First-principles data

PBEsol predicts that hexagonal CoHgS2 in No. 194 has a formation energy of -0.34 eV per atom.
SCAN gives monoclinic Ge2Se5 in No. 12 a formation energy of -0.05 eV per atom.
HSE06 predicts that CdIn4Sb4S in R3m (remark: doubtful: it includes the strain energy of another functional's geometry) has a formation energy of -0.30 eV per atom.
rSCAN gives trigonal Al2CrMo3C2 in No. 156 (remark: doubtful: it includes the strain energy of another functional's geometry) a formation energy of -0.18 eV per atom.
HSE06 gives rhombohedral MgBaSeSO8 in No. 146 (at 2.5 GPa) a volume of 12.9 Å³ per atom.
r²SCAN gives tetragonal LaAgGe2Al in No. 119 a density of states within about 0.2 eV of the Fermi level of 0.346 states/eV per atom.
PBEsol gives NiCo3Ag3Cu in P-4m2 a density of states within about 0.2 eV of the Fermi level of 1.157 states/eV per atom, a spin polarisation near the Fermi level of -73.50 %, a largest spin moment on one atom of 1.710 μB, a magnetocrystalline anisotropy (positive for an easy axis) of -0.028 meV/atom, a magnetocrystalline anisotropy per volume (positive for an easy axis) of -0.344 MJ/m³ and an orbital moment of the most magnetic element of 0.107 μB.
DD-PBE0 gives tetragonal AlMg2NaSe4 in No. 121 a calculated band gap of 3.91 eV.
PET-OMat-S (machine-learned potential) gives trigonal BAl3AsSb3 in No. 156 a lowest optical phonon at the zone centre (negative if imaginary) of 37.29 cm⁻¹.
HSE06 predicts that tetragonal BiZnCaSb in No. 139 (-0.5% biaxial strain in the (100) plane) has a calculated band gap of 0.00 eV.
HSEsol predicts that orthorhombic Al4Ga3As6Sb in No. 44 has a calculated band gap of 1.46 eV.
r²SCAN gives orthorhombic Co2Cr in No. 62 a density of states within about 0.4 eV of the Fermi level of 0.991 states/eV per atom, a shear modulus (Hill average) of 153.3 GPa, a Young's modulus (Hill average) of 391.4 GPa, a Poisson's ratio (Hill average) of 0.276, a longitudinal speed of sound in a polycrystal of 7.371 km/s and a transverse speed of sound in a polycrystal of 4.098 km/s.
PET-OMat-S (machine-learned potential) gives orthorhombic Pd3BaGe in No. 74 (remark: without LO-TO splitting) a highest zone-center phonon of 260 cm⁻¹.
PBEsol predicts that tetragonal WMoNb2O10 in No. 115 has a density of states within about 0.4 eV of the Fermi level of 0.291 states/eV per atom.
PBEsol gives Ag3CuY4Te8 in P-4 (on the lattice of Ag3CuIn4Te8) a hole mass (harmonic mean over directions) of 1.457 m_e.
r²SCAN gives tetragonal ordered Mg0.4Hg0.6S in No. 119 a volume of 24.6 Å³ per atom.
r²SCAN predicts that spinel-type MoLi2O4 has a volume of 10.6 Å³ per atom. Experiment gives MoLi2O4 (R-3) a volume of 13.49 Å³/atom (150 K, diffraction).
HSE06 gives cubic Zr4B3C in No. 221 (remark: doubtful: it includes the strain energy of another functional's geometry) a formation energy of -0.53 eV per atom.
vdW-DF2 predicts that monoclinic Y8ON in No. 5 (-1.5% biaxial strain in the (010) plane) has a density of states within about 0.2 eV of the Fermi level of 1.233 states/eV per atom.
r2SCAN+rVV10 gives cubic NiCr3 in No. 223 (+1% biaxial strain in the (001) plane) a density of states within about 0.2 eV of the Fermi level of 1.411 states/eV per atom, an energy relative to the unstrained cell of 3.725 meV/atom and a mean in-plane stress, positive in tension of 5.415 GPa.
PET-OMat-S (machine-learned potential) gives orthorhombic Pd3CuIr4 in No. 42 a volume of 14.5 Å³ per atom.
PBEsol gives monoclinic CdZnSbN3 in No. 8 a calculated band gap of 0.00 eV.
MACE-MPA-0 (machine-learned potential) gives tetragonal Cd5NiTi2 in No. 139 a lowest optical phonon at the zone centre (negative if imaginary) of 68.66 cm⁻¹.
MACE-MPA-0 (machine-learned potential) gives orthorhombic NbSe in No. 63 an elastic constant C44 of 128.0 GPa, a Poisson's ratio (Hill average) of 0.280, a longitudinal speed of sound in a polycrystal of 5.852 km/s, a transverse speed of sound in a polycrystal of 3.234 km/s and an elastic Debye temperature of 412.7 K.